BaCdS2 in Pnma, #62
functional: r²SCAN+rVV10
volume: 26 Å³ per atom
measured: volume = 26.38 Å³/atom (diffraction)

Mn7Sb10O18Cl8 in P-1
functional: r²SCAN+U+rVV10
largest atomic moment: 4.22 μB
magnetisation: 0.00 T
lead of parallel spins over the best other order: -5 meV per magnetic atom

La2MgAl3 in R-3m, #166
functional: r²SCAN+rVV10
energy of formation: -0.4 eV per atom

Ni15CoSi8O32 in C2/m, #12
functional: r²SCAN+U
bulk modulus: 224 GPa